Calculated properties

| compound | symmetry | method | remark | result | expt. |
|---|---|---|---|---|---|
| TiSnSiO6 | P1 | MACE-MPA-0 (machine-learned potential) | - | arithmetic mean of the Voigt and Reuss shear moduli 14.27 GPa; VRH-averaged elastic modulus E 35.34 GPa; maximum zone-centre phonon frequency ω_max of the modelled cell 917.6 1/cm; ΔH_mix relative to SnSi2O6 (C2) and SnTi2O6 (C2) 6.857 meV atom⁻¹; Poisson's ratio (Voigt–Reuss–Hill average) 0.239; longitudinal wave velocity of the polycrystalline aggregate 3.610 km s⁻¹ | - |
| SnGe4STe4 | R3m | PET-MAD-S 1.6 (machine-learned potential) | - | arithmetic mean of the Voigt and Reuss shear moduli 21.35 GPa; VRH-averaged elastic modulus E 51.68 GPa; elastic tensor component C11 78.93 GPa; elastic tensor component C12 17.64 GPa; elastic tensor component C13 20.76 GPa; elastic tensor component C33 26.93 GPa | - |
| La2FeAlO6 | R-3 | MACE-MPA-0 (machine-learned potential) | not the ground state | arithmetic mean of the Voigt and Reuss shear moduli 81.00 GPa; VRH-averaged elastic modulus E 208.7 GPa; elastic tensor component C11 282.9 GPa; elastic tensor component C12 122.7 GPa; elastic tensor component C13 93.70 GPa; elastic tensor component C33 293.7 GPa | - |
| Al2NiPt | Pmn2_1 | SevenNet-l3i5 (machine-learned potential) | - | arithmetic mean of the Voigt and Reuss shear moduli 41.91 GPa; VRH-averaged elastic modulus E 114.9 GPa; Poisson's ratio (Voigt–Reuss–Hill average) 0.370 | - |
| BiSb3Te6 | Pm | PET-MAD-S 1.6+D3(BJ) (machine-learned potential) | - | arithmetic mean of the Voigt and Reuss shear moduli 16.27 GPa; VRH-averaged elastic modulus E 40.79 GPa; Poisson's ratio (Voigt–Reuss–Hill average) 0.254 | BiSb3Te6 (alloy, R-3m): Poisson's ratio 0.28 (ultrasonic pulse-echo); Bi0.5Sb1.5Te3 (alloy, R-3m): shear modulus 21.1 GPa (initial sample before powdering, 4 mass% excess Te, ultrasonic), Young's modulus 45 GPa (polycrystal, ball milled, spark plasma sintered, grain size about 63 um, PEM) |
| Cd5S2Se2Te | I-4m2 | Stillinger-Weber (force field) | - | arithmetic mean of the Voigt and Reuss shear moduli 30.47 GPa; VRH-averaged elastic modulus E 76.75 GPa; elastic tensor component C11 92.91 GPa; elastic tensor component C12 27.29 GPa; elastic tensor component C13 37.48 GPa; elastic tensor component C33 88.23 GPa | - |
| NiPt3Si4 | Cm | PET-OMat-S (machine-learned potential) | - | arithmetic mean of the Voigt and Reuss shear moduli 65.14 GPa; VRH-averaged elastic modulus E 173.3 GPa; Poisson's ratio (Voigt–Reuss–Hill average) 0.331; longitudinal wave velocity of the polycrystalline aggregate 4.881 km s⁻¹; shear sound speed (polycrystalline) 2.456 km s⁻¹; Debye temperature from elastic constants 336.0 K | - |
| FeMnBa2O6 | P4/mmm | PET-OMat-S (machine-learned potential) | - | arithmetic mean of the Voigt and Reuss shear moduli 74.68 GPa; VRH-averaged elastic modulus E 183.2 GPa; elastic tensor component C11 187.4 GPa; elastic tensor component C12 69.34 GPa; elastic tensor component C13 74.87 GPa; elastic tensor component C33 192.4 GPa | - |